PBE0@PBE run on zinc-blende BeS (F-43m) finished: theoretical E_gap = 4.72 eV [lab value: band gap = 5.5 eV]
PET-OMAD-S (machine-learned potential) run on fluorite CaF₂, at 4 GPa finished: polycrystalline longitudinal elastic wave velocity v_l = 7.159 km/s, transverse elastic wave velocity in the polycrystal = 3.822 km/s, Debye temperature (elastic) = 544.7 K [lab value: CaF2 (Fm-3m) at ambient pressure: longitudinal speed of sound = 6.679 km/s (295.5 K, Hill average of single-crystal constants), transverse speed of sound = 3.68 km/s (273.1 K, Hill average of single-crystal constants), Debye temperature = 474 K (from Debye-type fit to thermal expansion)]
HSEsol run on Mg₆BiAs₃ (Cm) finished: theoretical E_gap = 1.05 eV
DFT-PBE run on B2 MgAu (Pm-3m) finished: density of states within about 0.2 eV of the Fermi energy = 0.280 states/eV per atom, mean Fermi velocity ⟨v_F⟩ = 12.99 10⁵ m/s, direction-averaged Drude plasma frequency = 8.696 eV, mean ρ_0 × λ over crystal directions = 8.934 10⁻¹⁶ Ω m²
DFT-PBEsol run on RhCu (P3m1) finished: basal-plane resistivity due to electron-phonon scattering at 300 K = 10.85 uOhm cm, c-axis electron-phonon resistivity at 300 K = 13.35 uOhm cm, electron-phonon coupling constant λ = 0.313, electronic mean free path at T = 300 K = 7.180 nm
DFT (r2SCAN) run on Ru₂CuNi (P3m1) finished: theoretical E_gap = 0.00 eV
DFT (LDA) run on cubic BAs (F-43m) finished: theoretical direct gap E_g,dir = 3.253 eV [lab value: smallest direct gap = 4.12 eV (zinc blende, 300 K, spectroscopic ellipsometry)]
PET-OMAD-S (machine-learned potential) run on TiTaZrAl₅ (P4/mmm) finished: K_0 = 110 GPa